DFT results

We ran r²SCAN0 on CrOCl (space group Pmmn) and found that its spin moment per Cr atom is 2.48 μB.
As measured, CrF3 (R-3c) has an ordered moment of 3 μB (rhombohedral VF3 type, for Cr, neutron diffraction). We ran revTPSS on CrF3 (chromic fluoride) (space group R-3c) and found that its spin moment per Cr atom is 2.33 μB.
We ran PBE+D3 on Ba3Cr2O8 (barium chromate(V)) (space group R-3m) and found that its spin moment per Cr atom is 0.72 μB.
As measured, CrSb2 (Pnnm) has an ordered moment of 1.94 μB (marcasite, for Cr, neutron diffraction). We ran BEEF-vdW on marcasite-type chromium diantimonide and found that its spin moment per Cr atom is 2.86 μB.
We ran RPBE on A15 Cr3Ga and found that its spin moment per Cr atom is 0.00 μB.
When W5Si3-type Cr5Si3 is calculated with SCAN, the spin moment per Cr atom is 2.21 μB and the spin moment per Si atom is 0.00 μB.
Experiment gives NaCrSi2O6 (C2/c) an ordered moment of 2.3 μB (for Cr). When NaCrSi2O6 (space group C2/c) is calculated with HSE, the spin moment per Cr atom is 2.43 μB.
Experimentally, MgCr2O4 (Fd-3m) has an ordered moment of 2.63 μB (for Cr, 4.2 K). When MgCr2O4 (space group Fd-3m) is calculated with HSE06+D3, the spin moment per Cr atom is 2.44 μB.
We ran revPBE+D3 on Sr3Cr2O8 (strontium chromium oxide) (space group R-3m) and found that its spin moment per Cr atom is 0.73 μB.
We ran B3LYP on CrSi (chromium monosilicide) (space group P213) and found that its spin moment per Cr atom is 2.90 μB.
We ran revTPSS on Cr23C6 (space group Fm-3m) and found that its spin moment per Cr atom is 0.00 μB.
Experiment gives CrCl2 (Pnnm) an ordered moment of 3.86 μB (distorted rutile, for Cr). We ran HSE06+D3 on CrCl2 (space group Pnnm) (remark: D3 may have made this false) and found that its spin moment per Cr atom is 3.42 μB.
We ran revPBE+D3 on TlCr5Se8 (thallium chromium selenide) (space group C2/m) (remark: D3 may have made this false) and found that its spin moment per Cr atom is 2.73 μB.
When orthorhombic trichromium dicarbide is calculated with vdW-DF-cx, the spin moment per Cr atom is 0.00 μB and the spin moment per C atom is 0.00 μB.
When zincochromite (zinc chromite) is calculated with SCAN, the spin moment per Cr atom is 2.38 μB.
When A15 trichromium silicide is calculated with PBE0, the spin moment per Cr atom is 3.26 μB.
We ran r²SCAN+rVV10 on spinel cadmium dichromium tetraoxide and found that its spin moment per Cr atom is 2.42 μB.
As measured, CuCrO2 (R-3m) has an ordered moment of 2.8 μB (single crystal, for Cr, 5 K, neutron diffraction). We ran HSE06+D3 on CuCrO2 (space group R-3m) and found that its spin moment per Cr atom is 2.44 μB.